First-principles data

| Crystal | Symmetry | Theory | Remark | Formation energy [eV per atom] | experiment |
|---|---|---|---|---|---|
| CsTa3O6(SeO3)2 | P-3m1 | DFT (PBEsol) | - | -2.2 | - |
| farringtonite Mg3P2O8 | P2_1/c | DFT (PBEsol) | - | -2.7 | formation enthalpy = -3780.7 kJ/mol (298 K) |
| GaMo4S8 | F-43m | MS2 | - | -0.8 | - |
| Y-Pb compound Y5Pb3 | P6_3/mcm | rVV10 | - | -0.5 | formation enthalpy = -519 kJ/mol (give or take 0.037, by direct synthesis calorimetry) |
| half-Heusler CoHfSb | F-43m | rVV10 | - | -0.6 | - |
| Nowotny–Juza ZnLiN | - | HSEsol | - | -0.4 | formation enthalpy = -137 kJ/mol (powder, high-temperature oxide melt drop solution calorimetry) |
| Mg3SrSiN4 | I4_1/a | AM05 | - | -1.0 | - |
| pyrite-type SiP2 | Pa-3 | optB88-vdW | - | -0.1 | - |
| Gd-Ag compound GdAg2 | I4/mmm | DFT (PBEsol) | - | -0.3 | - |
| cesium bismuth telluride (CsBi4Te6) | C2/m | HSE06 hybrid DFT | - | -0.4 | - |
| inverse spinel TiFe2O4 | Imma | LAK | - | -2.2 | TiFe2O4 (ulvöspinel, Fd-3m): formation enthalpy = -1497.5 kJ/mol, or -2.2172 eV/atom (298 K) |
| As2O5 | P212121 | r2SCAN meta-GGA | - | -1.2 | formation enthalpy = -221.1 kcal/mol, or -1.37 eV/atom (298 K) |
| V4Ba2Te3O18 | C2/c | BLYP | it relaxed far from the starting structure | -2.2 | - |
| cesium manganese bromide (CsMnBr3) | P6_3/mmc | DFT (PBEsol) | - | -1.2 | - |
| matlockite-type PbBrF | - | r2SCAN, corrected for spin-orbit coupling | - | -1.7 | - |
| 1:2 ordered perovskite Ta2MgBa3O9 | - | HSE06+D3 | - | -3.2 | - |
| tetragonal InTlTe2 | - | r2SCAN+rVV10 | - | -0.5 | - |
| neodymium gallium oxide (NdGaO3) | Pnma | vdW-DF3-opt2 | - | -2.8 | - |
| Ga3SmK3B12S12I | P6_322 | BEEF-vdW | - | -0.8 | - |
| B1 PrAs | - | RPBE | - | -1.5 | formation enthalpy = -73.4 kcal/mol (NaCl structure) |
| barium nickel fluoride (BaNiF4) | Cmc2_1 | DFT (PBE) | - | -2.8 | - |
| full-Heusler SnNbNi2 | - | DFT (PBEsol) | - | -0.2 | - |
| C15 Rh2La | Fd-3m | SCAN | - | -0.8 | - |
| monoclinic WO2 | - | optB86b-vdW | - | -2.1 | formation enthalpy = -570 kJ/mol (298 K) |